Calculated properties

Crystal & Space group & Case & Method & Remark & Result & experimental value \\
\hline
rocksalt columbium carbide & #225 & +1.5% uniaxial deformation along [001] & DFT (PBEsol) & - & ρλ figure of merit for basal-plane transport 7.086 10⁻¹⁶ Ω m²; ρλ along the c-axis 7.216 10⁻¹⁶ Ω m²; E(ε) − E(0) 4.783 meV atom⁻¹; uniaxial stress (tension positive) 9.333 GPa & - \\
rocksalt lithium chloride & - & - & DFT (PBE) & doubtful & hole eff. mass (directional harmonic avg.) 1.156 m_0 & - \\
WC-type niobium(III) nitride & - & (11$\bar{2}$0) biaxial strain, ε = -1% & DFT (PBEsol) & - & mean atomic volume 10.5 Å3/atom & unstrained NbN (P-6m2): volume = 10.44 Å³/atom (diffraction) \\
zinc-blende GaAs & F-43m & -1.5% uniaxial strain along [110] & DFT (PBEsol) & - & G$_{VRH}$ 43.26 GPa; E$_{VRH}$ 108.2 GPa; E(ε) − E(0) 1.984 meV atom⁻¹; Poisson's ratio (Voigt–Reuss–Hill average) 0.250; speed of sound (longitudinal, polycrystalline) 4.935 km s⁻¹ & unstrained GaAs (F-43m): shear modulus = 47 GPa (polycrystal, 298 K), Young's modulus = 116 GPa, Poisson's ratio = 0.244 (isotropic average of measured elastic constants), longitudinal speed of sound = 5.24 km/s \\
tetragonal ordered AlP$_{0.75}$As$_{0.25}$ & #115 & keeping the Ga$_4$P$_3$As lattice & DFT (r2SCAN) & - & calculated E$_g$ 1.70 eV & - \\
hexagonal hafnium diboride & #191 & keeping the TiB$_2$ lattice & DFT (r2SCAN) & - & phonon-limited basal-plane resistivity at 300 K 2.802 μΩ·cm; ρ$_{ph}$(300 K) along c 3.639 μΩ·cm; EPC constant λ 0.110; electronic mean free path ℓ at 300 K 72.00 nm & unstrained HfB2 (hexagonal, P6/mmm): resistivity = 8.8 μΩ cm (298 K), resistivity = 9 μΩ cm \\
tetragonal AlHfN$_3$Zr & #107 & - & DFT (PBEsol) & - & lowest Γ-point phonon frequency excluding acoustic modes (imaginary reported as negative) 96.27 cm⁻¹; phonon-limited basal-plane resistivity at 300 K 12.35 μΩ·cm; ρ$_{ph}$(300 K) along c 144.9 μΩ·cm; EPC constant λ 0.531; electronic mean free path ℓ at 300 K 7.655 nm & - \\
trigonal AlBN$_2$ & #156 & - & PBEsol on HSE06 bands with spin–orbit coupling & - & 300 K electron mobility averaged over x, y and z 134.7 cm²/(V s); electron mobility perpendicular to the c axis at 300 K 95.59 cm²/(V s); electron mobility (∥ c, 300 K) 212.9 cm²/(V s) & - \\
lithium fluoride & - & (111) biaxial strain, ε = -0.5% & DFT (PBEsol) & - & a-axis length 3.992 Å; density 2.707 g/cm3; mean nearest-neighbour distance 1.996 Å; shortest bond length from F to its first coordination sphere 1.996 Å; maximum first-shell bond length around fluorine 1.996 Å; ε$_⊥$ (normal to the (111) plane) 0.212 % & unstrained LiF (Fm-3m): a = 4.028 Å; unstrained LiF (rock-salt, Fm-3m): density = 2.6 g/cm³ \\
tetragonal Pb$_3$Sr$_5$ & #139 & - & SCAN & doubtful: it includes the strain energy of another functional's geometry & formation energy per atom -0.50 eV per atom & - \\
rocksalt tantalum(IV) carbide & #225 & under biaxial strain of +1.6% in the (001) plane, other dimensions fixed & MACE-MPA-0 (machine-learned potential) & without LO-TO splitting & top zone-centre optical mode 425 cm⁻¹ & - \\
Na8S3O & Pm-3m & - & DFT (PBEsol) & - & bulk modulus B$_0$ 32 GPa & - \\
β1-trinickel silicide & - & +0.8% uniaxial deformation along [111] & GFN1-xTB (tight binding) & - & lowest Γ-point phonon frequency excluding acoustic modes (imaginary reported as negative) -60.48 cm⁻¹ & - \\
Hf2Ge & I4/mcm & +2.4% biaxial strain in the (001) plane & DFT (r2SCAN) & - & mean atomic volume 19.9 Å3/atom & - \\
3C-carborundum & #216 & - & GW (G₀W₀@PBEsol) & - & calculated lowest direct bandgap 5.604 eV & smallest direct gap = 6.0 eV (3C, 298 K) \\
AlB2-type tantalum diboride & #191 & under +5.4% shear between [1$\bar{1}$00] and [0001] & WC & - & density of states N(E) averaged over approximately E$_F$ ± 0.2 eV 0.315 states/eV per atom; mean magnitude of the group velocity on the Fermi surface 8.831 10⁵ m/s & - \\